Simulation summary

In experiments on RbLaS2 (R-3m), the band gap is 3.84 eV (doped, band edge in photoluminescence excitation).
Q: What does r2SCAN give for RbLaS2 in R-3m?
A: The r2SCAN Eg w/o SOC is 2.97 eV.

Task: estimate the r2SCAN result for RbC4O3SF9 in P21/c.
Answer: r2SCAN Eg w/o SOC 6.31 eV

Task: estimate the r2SCAN result for Fr2LiSbCl6 in Fm-3m.
Answer: r2SCAN Eg w/o SOC 3.25 eV

Task: estimate the r2SCAN result for NH4CuWSe4 in P1.
Answer: r2SCAN Eg w/o SOC 1.21 eV

Q: What does r2SCAN give for Na3Ca2TaO6 in C2/m?
A: The r2SCAN Eg w/o SOC is 4.84 eV.

Q: What does r2SCAN give for sodium orthoplumbate (Na4PbO4) in P-1?
A: The r2SCAN Eg w/o SOC is 1.81 eV.

Q: What does r2SCAN give for CsBi3Se5 in Pnma?
A: The r2SCAN Eg w/o SOC is 1.27 eV.

Task: estimate the r2SCAN result for RbMgAlSb2 in C2/m.
Answer: r2SCAN Eg w/o SOC 1.15 eV

Q: What does r2SCAN give for BaYAuSe3 in P21/m?
A: The r2SCAN Eg w/o SOC is 0.75 eV.

Q: What does r2SCAN give for Li3(N2H4)(BH4)3 in P21?
A: The r2SCAN Eg w/o SOC is 6.51 eV.

In the lab, KCl (Fm-3m) shows a band gap of 8.7 eV (single crystal, direct).
Task: estimate the r2SCAN result for CsCl-type muriate of potash.
Answer: r2SCAN Eg w/o SOC 5.96 eV

Task: estimate the r2SCAN result for ordered Rb0.75K0.25Br in Cmmm.
Answer: r2SCAN Eg w/o SOC 5.00 eV

Task: estimate the r2SCAN result for AuO in P21/c.
Answer: r2SCAN Eg w/o SOC 0.63 eV

Task: estimate the r2SCAN result for C9H8N2S5 in P-1.
Answer: r2SCAN Eg w/o SOC 2.24 eV

Task: estimate the r2SCAN result for Li2AgAsSe4 in I-4.
Answer: r2SCAN Eg w/o SOC 1.24 eV

Q: What does r2SCAN give for Li2AgSb in F-43m?
A: The r2SCAN Eg w/o SOC is 0.66 eV.